Computed values

According to r2SCAN+rVV10, MoNbSeTe3 (No. 187) (-1.5% uniaxial strain along [1-100]) has a mean atomic volume of 25.0 Å³ per atom. At the SevenNet-l3i5 (machine-learned potential) level, InV2O6 (No. 12) shows a mean atomic volume of 11.9 Å³ per atom. According to r²SCAN, IrTi7 (P2/m) has a mean atomic volume of 16.4 Å³ per atom. According to PBEsol, Ga2Cu4AgLiS8 (No. 38) has a mean atomic volume of 18.7 Å³ per atom. At the r²SCAN level, GaNi4Mn4Nb4Si3 (No. 215) (remark: doubtful) shows a mean atomic volume of 12.8 Å³ per atom. At the HISS level, Ag2Ba3P4 (No. 12) shows a mean atomic volume of 25.1 Å³ per atom. At the PBEsol level, In2Ga5PSb6 (R3m) (at 1.5 GPa) shows a mean atomic volume of 28.2 Å³ per atom. In the lab, KCdF3 (Pnma) shows a volume of 16.13 Å³/atom (diffraction). According to r2SCAN+rVV10, cubic potassium cadmium fluoride (No. 221) has a mean atomic volume of 16.8 Å³ per atom. As measured, GaN (P63mc) has a volume of 11.52 Å³/atom (diffraction). According to SG4, rock-salt GaN (Fm-3m) has a mean atomic volume of 9.4 Å³ per atom. Measurements on unstrained SnNi3 (Pm-3m) find a volume of 13.03 Å³/atom (diffraction). At the r²SCAN level, L12 SnNi3 (-1% biaxial strain in the (001) plane) shows a mean atomic volume of 12.5 Å³ per atom. At the PET-OMAD-S (machine-learned potential) level, ScCd2CuTe4 (No. 42) shows a mean atomic volume of 31.8 Å³ per atom. According to rev-vdW-DF2, W3TaSe8 (No. 187) (-1% uniaxial strain along [11-20]) has a mean atomic volume of 20.8 Å³ per atom.